{"formula": "In2BP2As", "sg": "I-4m2", "xc": "PET-OMat-S (machine-learned potential)", "elastic constant C11 [GPa]": 106.5, "elastic constant C12 [GPa]": 46.09, "elastic constant C13 [GPa]": 57.83, "elastic constant C33 [GPa]": 125.4, "elastic constant C44 [GPa]": -5.24}
{"formula": "CdLi₂MgSb₂", "sg": "P-4m2", "case": "on the lattice of Li2MgCdBi2", "xc": "rMGGAC", "remark": "doubtful", "mean electron mass [electron masses]": 0.31}
{"formula": "PtCuF6", "sg": "R-3", "case": "at 4 GPa", "xc": "r2SCAN", "remark": "doubtful: the cells may be in different spin or electronic states, so their differences needn't come from the stated change", "net moment [μB per atom]": 0.12}
{"formula": "AlP₂Ti₅Zr", "sg": "Amm2", "case": "on the lattice of ZrTi5AlAs2", "xc": "r2SCAN+SOC", "density of states within about 0.2 eV of the Fermi level [states/eV per atom]": 0.452}
{"formula": "Cd₂Hg₄Se₃Te₃", "sg": "P3m1", "xc": "Stillinger-Weber (force field)", "lowest optical phonon at the zone centre (negative if imaginary) [cm⁻¹]": 21.77}
{"formula": "TaVO4", "sg": "Pmn21", "xc": "MACE-MPA-0 (machine-learned potential)", "bulk modulus [GPa]": 147}
{"formula": "C8H12S4", "sg": "P-1", "case": "at 1 GPa", "xc": "r2SCAN+rVV10", "mean electron mass [electron masses]": 1.95}
{"formula": "Au₂CoCuIn", "sg": "P3m1", "xc": "PBEsol", "density [g/cm³]": 12.33, "mean distance to the nearest neighbour [Å]": 2.579, "lattice constant a [Å]": 4.260, "lattice constant c [Å]": 5.412, "mean distance from the Cu site to its 8 nearest neighbours [Å]": 2.769}
{"formula": "2H-WTe2", "sg": "P63/mmc", "case": "at 1 GPa", "xc": "rev-vdW-DF2", "volume [Å³ per atom]": 24.8}
{"formula": "C₂₃H₁₁F₅O₂S₂", "sg": "P-1", "case": "at 1.5 GPa", "observed": "C23H11F5O2S2 (P-1): a = 8.326, b = 9.951, c = 12.787 Å (293 K, X-ray diffraction, on the paper's own axes)", "xc": "rVV10", "lattice constant a [Å]": 7.855, "lattice constant b [Å]": 9.662, "lattice constant c [Å]": 12.00, "density [g/cm³]": 1.899, "mean distance to the nearest neighbour [Å]": 1.262, "shortest distance from C to its first shell of neighbours [Å]": 1.081}
{"formula": "HfZrN2", "sg": "P-6m2", "xc": "MS-PBEl", "energy of formation [eV per atom]": -1.66}
{"formula": "C₁₀H₂₂Cl₄Se₂Sn", "sg": "C2/c", "case": "at 0.5 GPa", "observed": "C10H22Cl4Se2Sn (C2/c) at ambient pressure: volume 11.67 Å³/atom (120 K, diffraction)", "xc": "r2SCAN+D3(BJ)", "volume [Å³ per atom]": 10.8}
{"formula": "La₃MgO", "sg": "Pmmm", "xc": "HISS", "lowest optical phonon at the zone centre (negative if imaginary) [cm⁻¹]": 62.64}
{"formula": "Hf₂TaW₆", "sg": "C2/m", "xc": "MS2", "calculated band gap [eV]": 0.00}
{"formula": "AgAsCa", "sg": "P6₃mc", "xc": "r2SCAN", "remark": "doubtful: it includes the strain energy of another functional's geometry", "energy of formation [eV per atom]": -0.85}
{"formula": "Al₂LaO₆Sc", "sg": "Imm2", "xc": "MACE-MPA-0 (machine-learned potential)", "lowest optical phonon at the zone centre (negative if imaginary) [cm⁻¹]": -117.0}
{"formula": "CoFe₄NiPd₂", "sg": "I4/mmm", "xc": "LDA", "net moment [μB per atom]": 1.63}
{"formula": "Ba₃CaIr₄Ta₄", "sg": "I4mm", "xc": "PBEsol", "volume [Å³ per atom]": 25.5}
{"formula": "Au₃O₄V", "sg": "I-42m", "xc": "r2SCAN", "volume [Å³ per atom]": 15.4}
{"formula": "MoIr3Pt2", "sg": "C2/m", "case": "on the lattice of MoIr3Co2", "xc": "r2SCAN", "density of states within about 0.2 eV of the Fermi level [states/eV per atom]": 0.699}
{"formula": "MoTa₆", "sg": "I4/mmm", "case": "at 6 GPa", "xc": "OFR2", "volume [Å³ per atom]": 16.9}
{"formula": "GeNa₂O₄Pb", "sg": "I222", "case": "on the lattice of PbAg2GeO4", "xc": "HSE06", "calculated smallest direct gap [eV]": 4.122}
{"formula": "Ge₃Pb", "sg": "P-4m2", "xc": "PBEsol", "bulk modulus [GPa]": 52}
{"formula": "Mo2Re2S3Te5", "sg": "P3m1", "case": "at 2 GPa", "xc": "PBEsol", "net moment [μB per atom]": 0.00}
{"formula": "FeSi₅", "sg": "I4/mcm", "xc": "r2SCAN+rVV10", "volume [Å³ per atom]": 12.9}
{"formula": "Ba₂Se₃Sr₂Te", "sg": "Pmmm", "case": "+1% biaxial strain in the (001) plane", "xc": "sX-LDA", "calculated smallest direct gap [eV]": 2.254}
{"formula": "CaLaIrZn", "sg": "Amm2", "xc": "HSE06", "volume [Å³ per atom]": 24.9}
{"formula": "GaO₃V", "sg": "R3c", "xc": "HSE06", "net moment [μB per atom]": 0.40}
{"formula": "CH₃N₃O₂S", "sg": "P-1", "case": "+1% uniaxial strain along [001]", "xc": "HSE06+D3", "longest distance from C to its first shell of neighbours [Å]": 1.090, "mean transverse strain [%]": -0.710}
{"formula": "Cu₃IrY₂", "sg": "R-3m", "xc": "PBEsol", "volume [Å³ per atom]": 16.4}
{"formula": "Pt₂Re₂Se₅Te₃", "sg": "P3m1", "xc": "HSE06", "calculated band gap [eV]": 0.00}
{"formula": "WC-type molybdenum mononitride", "xc": "HSE06", "density of states within about 0.2 eV of the Fermi level [states/eV per atom]": 0.426, "mean Fermi velocity [10⁵ m/s]": 8.081}